Calculated properties

An atomically thin sheet of BP was studied in DFT-LDA, where its calculated energy band gap equals 0.80 eV.
Within revPBE+D3(BJ), SeS2 in C2 (remark: doubtful: it relaxed to a cell whose proportions differ from the given one's by over 8%) is found to have a calculated energy band gap of 1.03 eV.
In the lab, bulk CsCl (Pm-3m) shows a band gap of 8.3 eV. the α-CsCl (110) surface (11.5 Å thick layer) was studied in GGA-PBEsol, where its calculated energy band gap equals 4.49 eV.
Within PBE0@PBE, the PbSbS2Br (100) surface in C2/m (6.8 Å thick layer) is found to have a calculated energy band gap of 1.87 eV.
An atomically thin sheet of BiSbSe2I2 in Pmc2_1 (2-layer slab) was studied in HSE06@PBE, where its calculated energy band gap equals 2.03 eV.
Within PBE0, In3Y5O12 in P1 is found to have a calculated energy band gap of 5.39 eV.
TaNbFe4Al2 in R-3m was studied in GGA-PBE, where its calculated energy band gap equals 0.28 eV.
An atomically thin sheet of ordered Sn0.5Ge0.5Se0.25S1.75 was studied in PBE+D3+SOC, where its calculated energy band gap equals 0.91 eV.
Within GGA-PBE, ordered In0.5Ga0.5ScO3 in Cm is found to have a calculated energy band gap of 2.62 eV.
A (100) slab of ZrO2 (approximately 9 Å thick, with Hf on the outermost Zr sites) was studied in HSE06@PBE, where its calculated energy band gap equals 5.03 eV.
Within GGA-PBE, the (11-20) surface of In2AlSbAs2 in P3m1 (6.6 Å film) is found to have a calculated energy band gap of 0.51 eV.
Within GGA-PBE, the (11-20) surface of InGaAl2N4 in P3m1 (4.9 Å film) is found to have a calculated energy band gap of 0.95 eV.
Experimentally, SnSSe (alloy, P-3m1) has a band gap of 1.59 eV (nanostructure, diffuse reflectance). Within DFT-LDA, SnSSe in P21/m is found to have a calculated energy band gap of 0.47 eV.
The (10-10) surface of K2TiF6 in P-3m1 (4.9 Å film) was studied in r2SCAN+D3(BJ)-ATM, where its calculated energy band gap equals 5.39 eV.
Within HSE06@PBE, the monoclinic NaOH (010) surface (5.1 Å thick layer) is found to have a calculated energy band gap of 4.09 eV.
Ti2LaKO6 in Fm-3m was studied in GW (G0W0 from PBEsol), where its calculated energy band gap equals 3.01 eV.
Within GGA-PBEsol, Li2MnTa3O8 in R3m is found to have a calculated energy band gap of 0.00 eV.
Within r2SCAN+rVV10, Ga3AsPN in P2_1 is found to have a calculated energy band gap of 1.68 eV.
KRbY2Cd2As4 in Cm was studied in AM05, where its calculated energy band gap equals 0.75 eV.
In the lab, bulk BiBaO2Cl (Cmcm) shows a band gap of 3.71 eV (powder, UV-vis diffuse reflectance). the BiBaO2Cl (100) surface in Cmcm (8.7 Å thick layer) was studied in r2SCANh, where its calculated energy band gap equals 2.72 eV.
the ordered InP0.4As0.4Sb0.2 (100) surface in Imm2 (8.7 Å thick layer) was studied in PBE+D3(BJ), where its calculated energy band gap equals 0.97 eV.
Within r2SCAN meta-GGA, a (101) slab of Fe2SrAs2 (approximately 8 Å thick, with Bi on the outermost As sites) is found to have a calculated energy band gap of 0.00 eV.
In experiments on bulk SiC (2H, P63mc), the band gap is 3.3 eV. Within GGA-PBE, the 2H-SiC (10-10) surface (d_slab = 10.7 Å, hydrogen termination) is found to have a calculated energy band gap of 2.85 eV.
the BiSb3SeTe5 (010) surface in Cm (6.4 Å thick layer) was studied in PBE+D3(BJ), where its calculated energy band gap equals 0.00 eV.
Within PBE0@PBE, an atomically thin sheet of ZrHf2Se6 in C2/m (1-layer) is found to have a calculated energy band gap of 1.94 eV.
InAl2ScO6 in R3 was studied in GW (G0W0 from PBE), where its calculated energy band gap equals 5.60 eV.
Within PBE+D3, CuPt-ordered InP0.5As0.5 in R3m (remark: doubtful: the gap is so narrow that the bands may be crossed or inverted) is found to have a calculated energy band gap of 0.12 eV.
vacancy-ordered double perovskite Rb2PdCl6 in Fm-3m was studied in HSE06 hybrid DFT, where its calculated energy band gap equals 2.32 eV.
Measurements on bulk Pd (Fm-3m) find a band gap of 0 eV (a metal, no gap). the Pd (001) surface (7.8 Å thick layer) was studied in GGA-PBE, where its calculated energy band gap equals 0.00 eV.
Within HSE06 hybrid DFT, SnSb2Te4 in R-3m is found to have a calculated energy band gap of 0.34 eV.
Within GGA-PBE, a (100) slab of SnSb (approximately 9 Å thick, with Pb on the outermost Sn sites) is found to have a calculated energy band gap of 0.00 eV.
In the lab, bulk GaN (zincblende, F-43m) shows a band gap of 3.23 eV (direct, modulated photoreflectance). Within HSE06 hybrid DFT, the (110) surface of zinc-blende GaN in F-43m (6.4 Å film) is found to have a calculated energy band gap of 2.66 eV.